monoclinic Y2Mo4O15 (space group #14) by r2SCAN meta-GGA -> max. principal κ_L (300 K, BTE, r2SCAN) 1.33 W m⁻¹ K⁻¹
tetragonal ZrSnO4 (space group #113) by HSE06 hybrid DFT -> calculated energy band gap 4.54 eV
DyBO3 (space group C2/c) by r2SCAN meta-GGA -> mass density 6.77 g/cm^3, ΔE vs. competing phases -73 meV/atom [measured: DyBO3 (χ-DyBO3 (triclinic), P-1): density = 7.113 g/cm³ (polymorph made under high pressure)]
monoclinic Li3BC2 (space group #12) by r2SCAN meta-GGA -> absolute reflectance anisotropy between polarizations at 633 nm 74 points
V2O5 (space group P6/mmm) by HSE06 hybrid DFT -> E_form -2.13 eV atom⁻¹ [measured: V2O5 (Pmmn): formation enthalpy = -1551 kJ/mol (powder, 298 K, standard enthalpy quoted from the CRC Handbook)]
hexagonal Ga(IO3)3 (gallium(III) iodate) (space group #173) by HSE06+D3 -> E_form -0.56 eV atom⁻¹
orthorhombic RbTlSnTeS2 (space group #62), (001) face by r2SCAN+rVV10 -> E_surf 0.19 J m⁻²
trigonal Li3AgPb2Te4 (space group #164) by r2SCAN+rVV10 with the gap of HSE06, with independent particles -> 365 nm k value of the film 2.37, refractive index n of the film at 365 nm 4.01
ZnSe (space group F-43m), temperature: 300, grain: 20 by Boltzmann equation in PET-MAD, on a structure that the potential relaxed and DFT didn't -> directionally averaged lattice contribution to the thermal conductivity at room temperature (MLFF + BTE) 21.61 W m⁻¹ K⁻¹, lattice thermal conductivity (LTC) along the highest-LTC direction, MLFF-based BTE, 300 K 21.61 W m⁻¹ K⁻¹, lowest directional lattice thermal conductivity at room temperature from the Boltzmann transport equation with a machine-learning interatomic potential 21.61 W m⁻¹ K⁻¹, MLIP-based Boltzmann-transport lattice thermal conductivity anisotropy (highest/lowest direction) at room temperature 1.00, isotopically pure mean κ_L at room temperature (MLIP, BTE) 23.00 W m⁻¹ K⁻¹, avg. phonon linewidth/frequency (300 K, BTE, ML potential) 0.88 % [measured: thermal conductivity = 19 W/(m K) (sphalerite)]
Mg2VP3N8 (space group R3) by r2SCAN meta-GGA -> magnetization M 0.00 μB/atom
orthorhombic GaAsO4 (gallium orthoarsenate) (space group #65) by r2SCAN meta-GGA -> mass density 6.06 g/cm^3, ΔE vs. competing phases 34 meV/atom, E_coh per atom 4.46 eV atom⁻¹ [measured: GaAsO4 (hexagonal, P3121): density = 4.2 g/cm³]
monoclinic BaMg3GeN4 (space group #8), (010) face by r2SCAN meta-GGA -> E_surf 1.42 J m⁻²
rhombohedral MgPdF6 (space group #148), gap: G0W0, wavelength: 193, period: 100, width: 30, height: 150 by Meep, on r2SCAN with the gap of G₀W₀@r2SCAN -> ER of the wire-grid polarizer (WGP) at 193 nm 4.6 dB, 193 nm transmittance as a wire-grid polarizer 70 %
orthorhombic yttrium tungstate (space group #60) by r2SCAN meta-GGA -> mass density 4.27 g/cm^3, ΔE vs. competing phases 17 meV/atom, E_coh per atom 6.74 eV atom⁻¹ [measured: density = 4.4 g/cm³]
orthorhombic Ba2WO5 (space group #62) by HSE06 hybrid DFT (remark: without LO-TO splitting) -> highest optical phonon frequency at Γ 864 cm⁻¹
tetragonal SrCa3Al2Ge2O12 (space group #115) by r2SCAN+rVV10 -> average volume per atom 10.4 Å³/atom
trigonal LiSc2O3 (space group #164) by isotropic Eliashberg theory in PBEsol -> isotropic Eliashberg T_c 14.4 K
RbNi2CoO6 (space group C2/m) by r2SCAN+U -> mass density 4.40 g/cm^3, ΔE vs. competing phases -36 meV/atom
triclinic KW2SbO8 (space group #1) by r2SCAN+rVV10 -> magnetization M 0.00 μB/atom
monoclinic Pb4Sn2TaAsO13 (space group #5), (10-1) face by r2SCAN meta-GGA (remark: perhaps lowered by a distortion) -> E_surf 0.94 J m⁻²
rhombohedral ScHf2ZrC3N (space group #160), spin-orbit: if heavy by the Boltzmann equation for a metal (r2SCAN, scaled by Ziman's formula, with PBEsol's spin-orbit correction) -> phonon-limited resistivity at 77 K from the Ziman formula (r2SCAN, including any spin-orbit correction) 1.49 micro-ohm cm
monoclinic Ga3SeS2 (space group #12), (20-1) face by r2SCAN+rVV10 -> ionisation energy 5.93 eV
hexagonal SrNi2Ge (space group #194), (11-24) face, spin-unpolarized by r2SCAN meta-GGA -> work function Φ 3.28 eV
tetragonal Ta3Tc (space group #129), (104) face by r2SCAN meta-GGA -> work function Φ 4.74 eV